Ta4Nb7 intermetallic (space group P-1) | LAK | density of electronic states g(E) within roughly 0.4 eV on either side of the Fermi level 1.324 states/eV per atom
Ag7Cu intermetallic (space group P4/mmm), +1% biaxial strain in the (110) plane | vdW-DF-cx | density of electronic states g(E) within roughly 0.2 eV on either side of the Fermi level 0.281 states/eV per atom
TaLuN2O (space group P21/c), on the lattice of LaTaN2O | DFT-HSE06 | calculated smallest valence-to-conduction band gap at the same k-point 2.952 eV
calcium titanium oxide CaTi2O4 (space group Cmcm) | DFT-r2SCAN | atomic volume 10.8 Å^3/atom; vs measured: volume = 10.87 Å³/atom (diffraction)
W3Pt2 intermetallic (space group P63/mmc) | DFT-PBEsol | density 17.38 g/cm³ | average nearest-neighbor distance 2.616 Å | lattice parameter a 3.901 Å | unit-cell edge length c 13.66 Å | average distance from the W site to its first coordination shell 2.643 Å
Co2Pt2NiAl (space group C2/m) | EAM (force field) (remark: without LO-TO splitting) | highest optical phonon frequency at Γ 307 1/cm
Nb2CrAg intermetallic (space group P4/mmm) | AM05 | density of electronic states g(E) within roughly 0.2 eV on either side of the Fermi level 1.095 states/eV per atom | average vF 2.487 10⁵ m/s
Sc2Si4O11 (space group P-1) | HSE06+D3 | CBM effective mass 1.18 m_e
hafnium tantalum nitride Hf2Ta3N4 (space group P-3m1) | TPSS | atomic volume 12.0 Å^3/atom
Pt2NiAl3 intermetallic (space group Ibam) | DFT-HSE06 (remark: doubtful: it includes the strain energy of another functional's geometry) | ΔE relative to the P-4m2 configuration 19.08 meV/atom
ordered Sn0.5Ge0.5 (space group C2/m), -0.8% biaxial strain in the (001) plane | vdW-DF2 | density of electronic states g(E) within roughly 0.2 eV on either side of the Fermi level 0.036 states/eV per atom
WRh2Al intermetallic (space group P4/mmm) | PET-OMat-S (machine-learned potential) | B0 239 GPa
C7H8N4O (space group P21) | r2SCAN+D3(BJ) | atomic volume 9.2 Å^3/atom
2H-silver aluminate | DFT-PBEsol | CBM effective mass 0.50 m_e
TlMnBr3 (space group Pm-3m) | DFT-r2SCAN | density 5.605 g/cm³ | average nearest-neighbor distance 2.863 Å | lattice parameter a 5.288 Å | Br-site bond length averaged over the 2 nearest neighbours 2.644 Å; vs measured: TlMnBr3 (NH4CdCl3 type, Pnma): density = 5.73 g/cm³ (298 K, pycnometry)
In4SSeTe4 (space group Cm), on the lattice of Sb4SSeTe4 | HSE06+D3(BJ) | calculated smallest valence-to-conduction band gap at the same k-point 0.243 eV